First-principles data

We ran DFT (PBEsol) on substitutional S on the Sb site (SSb) in MgZrSb2 (#166) (1/14 substitution) and found that its density of states within about 0.4 eV of the Fermi level is 0.459 states/eV per atom.

We ran r2SCAN meta-GGA on Pd6Ge2Si (#143) and found that its density of states within about 0.4 eV of the Fermi level is 0.213 states/eV per atom.

We ran DFT (PBE) on substitutional Sn on the Si site (SnSi) in E-phase TiNiSi (1/8 substitution) and found that its density of states within about 0.4 eV of the Fermi level is 0.569 states/eV per atom.

When IrTe2 (#12) is calculated with DFT-LDA, the density of states within about 0.4 eV of the Fermi level is 0.279 states/eV per atom.

We ran r2SCAN meta-GGA on TiPdSi2 (#31) and found that its density of states within about 0.4 eV of the Fermi level is 0.407 states/eV per atom.

We ran PBE+D3(BJ) on a neutral S vacancy (site 2 of 3) in TaMoS3Se (P3m1) (24-atom cell) and found that its density of states within about 0.4 eV of the Fermi level is 0.419 states/eV per atom.

When HfZrTa4Nb6N12 (#8) is calculated with r2SCAN meta-GGA, the density of states within about 0.4 eV of the Fermi level is 0.269 states/eV per atom and the energy of mixing from HfTa2Nb3N6 and ZrTa2Nb3N6 in the Pm structure is 0.046 meV/atom.

We ran vdW-DF-C09 on a neutral interstitial N atom (N(i)) in θ-Al2Cu (supercell of 24 atoms) and found that its density of states within about 0.4 eV of the Fermi level is 0.309 states/eV per atom.

We ran DFT (PBE) on SnSiGe2 (#6) and found that its density of states within about 0.4 eV of the Fermi level is 0.084 states/eV per atom.

When neutral Co on the Fe site (CoFe) in CoFe (#11) (supercell of 32 atoms) is calculated with DFT (PBEsol), the density of states within about 0.4 eV of the Fermi level is 0.979 states/eV per atom, the spin polarisation near the Fermi level is -56.57 %, the net spin moment of the cell is 67.72 μB and the largest spin moment on one atom is 2.578 μB.

When Ni (#225) is calculated with DFT (PBE), the density of states within about 0.4 eV of the Fermi level is 1.553 states/eV per atom, the spin polarisation near the Fermi level is -67.90 % and the largest spin moment on one atom is 0.668 μB. Measurements on Ni (Fm-3m) find an ordered moment of 0.6 μB (for Ni, reduced to saturation at 0 K).

We ran DFT (PBE) on a neutral W vacancy in WTiC2 (R-3m) (28-atom cell) and found that its density of states within about 0.4 eV of the Fermi level is 0.308 states/eV per atom.

When WZrSb2Cl2 (#187) is calculated with rev-vdW-DF2, the density of states within about 0.4 eV of the Fermi level is 0.445 states/eV per atom.

We ran r2SCAN meta-GGA on MgIn (Amm2) and found that its density of states within about 0.4 eV of the Fermi level is 0.407 states/eV per atom.

When substitutional F on the O site (F(O)) (next to 3 V) in Al3V3C4O4 (#6) (25% F-doped) is calculated with DFT (PBEsol), the density of states within about 0.4 eV of the Fermi level is 0.350 states/eV per atom, the spin polarisation near the Fermi level is 59.38 %, the net spin moment of the cell is 3.158 μB and the largest spin moment on one atom is 1.681 μB.

When FePtNi4 (#156) is calculated with rSCAN, the density of states within about 0.4 eV of the Fermi level is 1.095 states/eV per atom, the spin polarisation near the Fermi level is -71.82 % and the largest spin moment on one atom is 2.881 μB.

When PbGe (#216) is calculated with DFT (PBE), the density of states within about 0.4 eV of the Fermi level is 0.182 states/eV per atom.

When an ultrathin sheet of In2SbBi is calculated with r2SCAN meta-GGA (remark: doubtful), the density of states within about 0.4 eV of the Fermi level is 0.232 states/eV per atom.

We ran DFT (PBEsol) on substitutional Ge on the Al site (GeAl) (4-fold site) in RuCuAl4 (#166) (1/16 substitution) and found that its density of states within about 0.4 eV of the Fermi level is 0.360 states/eV per atom.

We ran r2SCAN meta-GGA on neutral Sn on the In site (SnIn) (next to 10 In and 2 Sn) in In5Sn (#155) (24-atom supercell at +2% (0001) epitaxial strain) and found that its density of states within about 0.4 eV of the Fermi level is 0.454 states/eV per atom.

When a neutral vacant Al site (VAl) (next to 8 Al and 4 Nb) in NbMoAl6 (#123) (supercell of 32 atoms) is calculated with r2SCAN meta-GGA (remark: doubtful), the density of states within about 0.4 eV of the Fermi level is 0.240 states/eV per atom.

When a sheet of Hf2V2S3Se5 is calculated with r2SCAN meta-GGA, the density of states within about 0.4 eV of the Fermi level is 0.316 states/eV per atom, the spin polarisation near the Fermi level is 69.10 % and the largest spin moment on one atom is 1.304 μB.

When Ni6AsP2 (#174) is calculated with DFT (PBEsol), the density of states within about 0.4 eV of the Fermi level is 0.551 states/eV per atom and the energy of mixing from Ni2P and Ni2As in the P-62m structure is -18.51 meV/atom.

We ran DFT (PBE) on MnP-type IrSi (#62) and found that its density of states within about 0.4 eV of the Fermi level is 0.374 states/eV per atom.

When substitutional Pt on the Pd site (PtPd) (11-fold site) in Pd5CdSe (#123) (20% Pt-doped) is calculated with SCAN, the density of states within about 0.4 eV of the Fermi level is 0.330 states/eV per atom.

We ran DFT (PBE) on substitutional Ga on the vanadium site (Ga(V)) in WVS4 (#187) (1/4 substitution) and found that its density of states within about 0.4 eV of the Fermi level is 0.341 states/eV per atom, its spin polarisation near the Fermi level is 16.90 %, its net spin moment of the cell is 2.762 μB and its largest spin moment on one atom is 1.069 μB.

We ran DFT (PBE) on substitutional O on the N site (ON) in δ-TiN (1/16 substitution) and found that its density of states within about 0.4 eV of the Fermi level is 0.398 states/eV per atom.

When substitutional Sc on the W site (ScW) in ZrWMo2Si4 (#25) (1/4 substitution) is calculated with r2SCAN+SOC, the density of states within about 0.4 eV of the Fermi level is 0.405 states/eV per atom.

When Ge substituting for Si (next to 2 Ni, 4 Pt and 5 Si) in PtNiSi2 (Pm) (8.33% Ge) is calculated with r2SCAN meta-GGA, the density of states within about 0.4 eV of the Fermi level is 0.265 states/eV per atom.

When Ga substituting for Sn in SnO (Pmmn) (under -1.6% of biaxial strain in the (100) plane, 6.25% Ga) is calculated with DFT-LDA (remark: doubtful), the density of states within about 0.4 eV of the Fermi level is 0.101 states/eV per atom.

We ran DFT (PBEsol) on Ta3CN2 (#38) and found that its density of states within about 0.4 eV of the Fermi level is 0.223 states/eV per atom.

We ran DFT (PBEsol) on substitutional Ta on the Ti site (TaTi) in C54 TiSi2 (#70) (1/12 substitution) and found that its density of states within about 0.4 eV of the Fermi level is 0.340 states/eV per atom.